According to PBEsol, InGa6Sb7 [R3] has a calculated band-gap energy of 0.0 eV.
At the SCAN level, BaSe [P63/mmc] shows a hole eff. mass (directional harmonic avg.) of 0.507 m₀.
At the PET-OMat-S (machine-learned potential) level, the Fe-Ir compound Fe3Ir [P4/mmm] shows a formation energy from the elements of 0.0 eV per atom.
According to PBEsol, WC-type NNb (+3% [0001]/[11-20] shear strain) has a DOS near E_F (about ±0.2 eV) of 0.128 states/eV per atom, an energy difference ΔE with respect to the unstrained lattice of 7.004 meV atom⁻¹ and a tangential stress of 7.016 GPa.
According to M06-2X, Hf4N4O6TiZr [Cm] (P = 2 GPa) has a calculated band-gap energy of 6.4 eV.
According to rev-vdW-DF2, FePSe4 [C2/m] has a total magnetic moment per atom of 0.2 μ_B/atom.
At the r²SCAN level, CdHg4STe6Zn2 [Cm] (remark: doubtful: the gap is so narrow that the bands may be inverted) shows an electron effective mass m* of 0.03 m₀.
At the vdW-DF-C09 level, ordered SnS1.5Se0.5 [C2/m] ((001)-plane biaxial strain: -1%) shows a calculated band-gap energy of 0.6 eV.
At the r2SCAN+D3(BJ) level, the bismuth telluride Bi2Te3 [P-3m1] ((0001)-plane biaxial strain: -2%) shows a mean atomic volume of 35 Å3/atom. As measured, unstrained Bi2Te3 (R-3m) has a volume of 33.87 Å³/atom (diffraction).
According to r2SCAN+D3(BJ), HfPt2Se4Te2 [Cm] ((001)-plane biaxial strain: -2%) has a mean atomic volume of 24 Å3/atom.
At the PBEsol level, Cu2HgPbS2Te2 [Fmm2] shows a formation energy from the elements of -0.1 eV per atom.
According to SevenNet-0 (machine-learned potential), the ruthenium bismuth oxide RuBi2O6 [C2/m] ((100)-plane biaxial strain: -1.6%) has a mean atomic volume of 14 Å3/atom.